Formula & Space group & Theory & Remark & Volume [Å3/atom] & expt. \\
\hline
Be$_3$PAs & #25 & GGA-PBE & - & 14 & - \\
Al$_8$C$_4$SO$_3$ & #160 & GGA-PBEsol & doubtful & 13 & - \\
GeCSi$_6$ & #8 & GGA-PBE & - & 18 & - \\
HfZrTaNb2N5 & Imm2 & SevenNet-0 (machine-learned potential) & - & 11 & - \\
Al$_6$P$_2$As$_3$Sb & #8 & GGA-PBEsol & - & 23 & - \\
Sn2Sb2SeTe4 & Cm & PET-OMat-S (machine-learned potential) & - & 34 & - \\
zircon-type BNbO$_4$ & - & GGA-PBE & - & 9 & volume = 8.81 Å³/atom (diffraction) \\
Zr$_2$Ta$_3$ & #166 & EAM (force field) & - & 20 & - \\
HfSi$_2$N$_4$ & #9 & PET-MAD-S 1.6 (machine-learned potential) & - & 11 & - \\
Au & Im-3m & EAM (force field) & - & 17 & Au (Fm-3m): volume = 16.96 Å³/atom (diffraction) \\
Ta$_3$Fe & #225 & PET-OMat-S (machine-learned potential) & - & 16 & - \\
ThSe$_3$ & #11 & MACE-MPA-0+D3(BJ) (machine-learned potential) & doubtful & 28 & - \\
Hf$_3$CoNiSi$_3$ & #36 & r²SCAN & - & 15 & - \\
K$_2$Zn$_6$O$_7$ & #136 & GGA-PBEsol & - & 13 & K2Zn6O7 (P42nm): volume = 13.20 Å³/atom (diffraction) \\
Hf2ZrS4Te2 & C2/m & vdW-DF-C09 & - & 25 & - \\
InAl2GaPAs3 & Pm & PET-OMAD-S (machine-learned potential) & - & 23 & - \\
Co$_4$AlFe$_3$ & #229 & GGA-PBE & - & 12 & - \\
Cd$_3$SeTe$_2$ & #156 & bond-order (force field) & - & 32 & - \\
Ta$_3$W$_3$C$_5$ & #8 & r²SCAN & - & 11 & - \\
NbWS$_4$ & #12 & PBE+D3(BJ) & - & 18 & - \\
ordered Zr$_{0.5}$Ti$_{0.5}$O$_2$ & #4 & GGA-PBEsol & - & 11 & - \\
ordered CdSe$_{0.75}$S$_{0.25}$ & #215 & SCAN & - & 28 & - \\
ordered InAs$_{0.25}$Sb$_{0.5}$P$_{0.25}$ & #6 & PET-OMat-S+D3(BJ) (machine-learned potential) & - & 31 & - \\
FeCo4 & C2/m & PET-OMat-S (machine-learned potential) & - & 11 & - \\
Y$_2$HfSiO$_7$ & #8 & MACE-MPA-0 (machine-learned potential) & - & 15 & - \\
Pt$_6$LiPd$_3$ & #6 & PET-OMat-S (machine-learned potential) & - & 15 & - \\
GaAl2PAs2 & Cm & MACE-MPA-0+D3(BJ) (machine-learned potential) & - & 22 & - \\
ordered Sn$_{0.5}$Ge$_{0.5}$ & #51 & rVV10 & - & 31 & - \\
hexagonal Pd$_2$Si & - & GGA-PBEsol & - & 14 & volume = 13.94 Å³/atom (diffraction) \\
Hf$_2$TiSiO$_8$ & #119 & LDA & - & 11 & - \\
ZnCdHg$_{10}$Te$_{12}$ & #1 & PET-OMAD-S (machine-learned potential) & - & 30 & - \\
cubic WK2Br6 & Fm-3m & GGA-PBE & - & 33 & - \\